First-principles data

Crystal	Symmetry	Functional	Volume [Å³ per atom]	lab value
Hg3BeTe4	P-43m	HSE06+D3	29.9	-
BaN₂	#15	r²SCAN+rVV10	18.2	volume = 18.39 Å³/atom (295 K, diffraction)
Pd₂Sr₃	#148	r2SCAN	31.1	-
B₆Ni₂₁Sn₂	#225	r2SCAN	9.9	-
Cd₁₅Hg₁₆O₁₆PdSe₁₆	#1	r2SCAN	21.3	-
InTa₃	#223	r2SCAN	18.6	-
CdS₅Zn₄	#186	r2SCAN	20.7	-
Na₂O₅Os	#14	r2SCAN	12.7	-
NdOSbZn	#129	r2SCAN	20.8	-
Cu₆GeIn	#25	r2SCAN	13.1	-
Cu₆₃V	#225	r2SCAN	11.5	-
GdO₃Sc	#62	r2SCAN	12.5	volume = 12.47 Å³/atom (diffraction)
CsCuHfTe₃	#63	r²SCAN+rVV10	31.6	-
O₁₂RuS₄Zn₁₅	#8	r2SCAN	13.5	-
La₂PTe	#166	r2SCAN	30.9	-
α-LiO₈PrW₂	-	r2SCAN	13.2	volume = 12.93 Å³/atom (diffraction)
La3Cr2N6	I4/mmm	r2SCAN	13.5	-
BIn₇S₄₈Sb₂₄	#8	HSE06+D3	24.2	-
Cu₂LaSb₂	#129	r2SCAN	21.9	-
Ag₂Ba₂Sn	#15	r2SCAN	30.9	-
Zr3Sn4Sb2	C2	r2SCAN	22.8	-
Ca₂Ge₂Ni	#12	r2SCAN	20.7	-
rock-salt TaC	Fm-3m	r²SCAN+rVV10	11.1	volume = 11.04 Å³/atom (diffraction)
GaMo4S8	F-43m	r2SCAN	18.1	volume = 17.77 Å³/atom (diffraction)